Calculated properties

| Formula | Symmetry | Case | Method | Remark | Formation energy per atom [eV/atom] | experiment |
|---|---|---|---|---|---|---|
| rhombohedral ordered Ga<sub>0.5</sub>Al<sub>0.5</sub>As<sub>0.5</sub>Sb<sub>0.5</sub> | R3m, #160 | - | PBE+D3 | - | -0.28 | - |
| TiMoAl6 | P4/mmm | - | DFT (r2SCAN) | doubtful: it includes the strain energy of another functional's geometry | -0.40 | - |
| hexagonal NbCu | P-6m2, #187 | - | DFT (PBEsol) | - | 0.24 | - |
| tetragonal La<sub>2</sub>PbSiO<sub>6</sub> | I4/m, #87 | - | DFT (PBE) | - | -2.56 | - |
| cubic GdPtHgCd | F-43m, #216 | - | DFT (PBE) | - | -0.57 | - |
| trigonal In<sub>3</sub>Al<sub>3</sub>N<sub>5</sub>P | P3m1, #156 | - | PET-OMat-S (machine-learned potential) | - | -0.45 | - |
| rhombohedral Ru<sub>3</sub>Rh | R-3m, #166 | - | MACE-MPA-0 (machine-learned potential) | - | 0.09 | - |
| HfMo3Te8 | Pm | - | PET-OMat-S (machine-learned potential) | doubtful: it includes the strain energy of another functional's geometry | -0.32 | - |
| β-Si3N4 | P63/m | - | DFT (PBE) | - | -1.10 | formation enthalpy -828 kJ/mol (powder, 298.15 K, fluorine combustion calorimetry) |
| orthorhombic CoNiSn<sub>2</sub> | Pmm2, #25 | - | MACE-MPA-0 (machine-learned potential) | doubtful: it relaxed to a cell whose proportions differ from the given one's by over 8% | 0.04 | - |
| MoReSe<sub>4</sub> | - | 2D slab | DFT-LDA | doubtful: it includes the strain energy of another functional's geometry | -0.40 | - |
| monoclinic W<sub>2</sub>MoSi<sub>6</sub> | C2/m, #12 | - | DFT (PBEsol) | - | -0.44 | - |
| orthorhombic CdVO<sub>3</sub> | Cmcm, #63 | initial space group Cmc21 | revTPSS | doubtful: it includes the strain energy of another functional's geometry | -1.79 | - |
| cubic Lu₄Sb₃P | Pm-3m | - | DFT (PBE) | - | -1.07 | - |
| hexagonal ordered Ba<sub>0.5</sub>Sr<sub>0.5</sub>VO<sub>3</sub> | P6<sub>3</sub>/mmc, #194 | - | PBE+U | - | -2.85 | - |
| CuNiS2 | P-6m2 | - | DFT (PBE) | - | -0.17 | - |
| monoclinic In<sub>3</sub>Ga<sub>3</sub>AsSb<sub>5</sub> | Cm, #8 | - | PET-OMAD-S (machine-learned potential) | - | -0.11 | - |
| trigonal AuScTe<sub>2</sub> | P-3m1, #164 | - | DFT (PBEsol) | - | -0.67 | - |
| hexagonal ordered Sn<sub>0.5</sub>Ge<sub>0.5</sub> | P6<sub>3</sub>mc, #186 | - | PET-MAD-S 1.6 (machine-learned potential) | - | 0.03 | - |
| SrLa3As3S | P-6m2 | - | MACE-MPA-0 (machine-learned potential) | - | -1.45 | - |
| Ga4As3P | P-43m | - | DFT (PBEsol) | - | -0.32 | - |
| InTaSe4 | P-6m2 | - | PBE+D3(BJ) | - | -0.41 | - |
| ZrSiCSn | Pmm2 | - | PET-OMat-S (machine-learned potential) | - | 0.33 | - |
| tetragonal GaSi<sub>2</sub>VO<sub>8</sub> | I-4m2, #119 | - | DFT (PBE) | - | -2.14 | - |
| HfFe2 | Fd-3m | - | DFT (PBEsol) | - | -0.37 | - |
| hexagonal Pb<sub>3</sub>GaPO<sub>7</sub> | P6<sub>3</sub>mc, #186 | - | DFT (PBE) | - | -1.58 | - |
| hexagonal W₂NbTiS₄Se₄ | P-6m2 | - | r2SCAN+rVV10 | - | -0.99 | - |
| cubic MoRu | Pm-3m, #221 | - | vdW-DF-cx | doubtful | 0.36 | - |
| monoclinic CdHg<sub>5</sub>S<sub>6</sub> | C2, #5 | - | DFT-LDA | doubtful: it relaxed to a cell whose proportions differ from the given one's by over 8% | -0.44 | - |
| TiSi2O6 | C222 | - | SevenNet-0 (machine-learned potential) | - | -2.91 | - |
| MgCd3Zn2O6 | P3m1 | - | DFT-LDA | doubtful: it includes the strain energy of another functional's geometry | -1.59 | - |
| Er3Mn3Sb4 | Fdd2 | - | DFT (PBE) | - | -0.37 | - |